Task: estimate the DFT-LDA result for SiSeS in #10.
Answer: computed minimum direct band gap 0.717 eV

Q: What does r2SCANh give for HfSSe in P3m1 (at 1 GPa)?
A: The computed minimum direct band gap is 1.914 eV.

Measurements on AlN (F-43m) find a smallest direct gap of 5.93 eV (film, spectroscopic ellipsometry).
Q: What does HSE06 hybrid DFT give for the aluminum nitride AlN in #225 (uniaxial strain ε = -1.6% along [111])?
A: The computed minimum direct band gap is 7.352 eV.

Task: estimate the HSE06 hybrid DFT result for Na2HgSiS2Se2 in Fmm2.
Answer: computed minimum direct band gap 2.199 eV

Q: What does LDA (VWN) give for Sc2CS in #160 (ε_biax = +1% in the (0001) plane) (remark: doubtful: the gap is so narrow that the bands may be crossed or inverted)?
A: The computed minimum direct band gap is 0.532 eV.

Task: estimate the rSCAN result for Mg3BN3 in #123 (ε_biax = +2% in the (001) plane).
Answer: computed minimum direct band gap 0.775 eV

Task: estimate the HSE06 hybrid DFT result for ordered Ga0.5Al0.5As0.5Sb0.5 in #26.
Answer: computed minimum direct band gap 0.866 eV

Task: estimate the rVV10 result for CdI2-type SiS2 in P-3m1 (-1% uniaxial strain along [11-20]).
Answer: computed minimum direct band gap 1.895 eV

Q: What does evGW0@r2SCAN give for Be3CdSeTe3 in #38?
A: The computed minimum direct band gap is 3.076 eV.

In experiments on unstrained Ag3AsO4 (P-43n), the band gap is 1.6 eV (powder).
Task: estimate the M06-SX result for Ag3AsO4 in #218 (ε_biax = +2% in the (001) plane).
Answer: computed minimum direct band gap 1.669 eV

Experiment gives unstrained Cu2ZnSnSe4 (I-4) a band gap of 1.0 eV.
Q: What does HSE06 hybrid DFT give for kesterite Cu2ZnSnSe4 in I-4 (-2% biaxial strain in the (001) plane)?
A: The computed minimum direct band gap is 0.761 eV.

Task: estimate the HSE06 hybrid DFT result for the potassium cesium oxide KCsO in #129.
Answer: computed minimum direct band gap 2.349 eV